## Zr2CN [No. 187]
LDA results
calculated VBM–CBM gap: 0.00 eV

## rocksalt common salt
r2SCAN+D4 results
calculated VBM–CBM gap: 6.12 eV
observed: band gap 8.5 eV (NaCl type)

## B1 strontium monoselenide
GLLB-SC results
calculated VBM–CBM gap: 4.29 eV
observed: band gap 3.81 eV (NaCl type, single crystal, 2 K, indirect, X conduction band to Gamma valence band)

## NbHfC2 [No. 166]
r2SCAN results
calculated VBM–CBM gap: 0.00 eV

## cubic boron nitride, under uniaxial strain of -3% in the [110] direction
GW (G₀W₀@PBE) results
calculated VBM–CBM gap: 5.75 eV
observed: unstrained BN (cubic, F-43m): band gap 6.4 eV

## half-Heusler FeTaSb
GW (G₀W₀@PBEsol) results
calculated VBM–CBM gap: 0.66 eV
observed: band gap 0.53 eV (room-temperature FTIR reflectance)

## Ga3P2Sb [No. 119]
HSE06@PBE results
calculated VBM–CBM gap: 1.18 eV
observed: Ga3P2Sb (alloy, F-43m): band gap 1.7 eV (film, spectroscopic ellipsometry)

## rocksalt magnesium selenide, under uniaxial strain of -1.5% in the [110] direction
GW (G₀W₀@PBEsol) results
calculated VBM–CBM gap: 2.80 eV
observed: unstrained MgSe (zincblende, F-43m): band gap 4.0 eV

## alpha-elemental tantalum, external pressure of 4 GPa
PBEsol results
calculated VBM–CBM gap: 0.00 eV
observed: Ta (Im-3m) at ambient pressure: band gap 0 eV (a metal, no gap)

## NaNCO [No. 160], external pressure of 7.5 GPa
r2SCAN results
calculated VBM–CBM gap: 5.21 eV

## TaMo [Pm-3m], 1 + 1 superlattice
revPBE results
calculated VBM–CBM gap: 0.00 eV

## lithium zirconium nitride [No. 164]
HSE06@PBE results
calculated VBM–CBM gap: 2.92 eV